Computed values

crystal & symmetry & case & experiment & theory & result \\
\hline
Ru7Fe5B3 & P2/m & - & - & DFT (PBE) & mean atomic volume 12 Å3/atom \\
In$_3$NPAs & Cm, monoclinic & uniaxial [001] strain of -0.8% & - & PET-OMAD-S (machine-learned potential) & mean atomic volume 22 Å3/atom \\
HfGe & Cmcm, orthorhombic & - & - & DFT (PBE) & formation energy -0.5 eV/atom \\
beta-HgS & F-43m & - & volume = 25.05 Å³/atom (diffraction) & DFT (PBEsol) & mean atomic volume 26 Å3/atom \\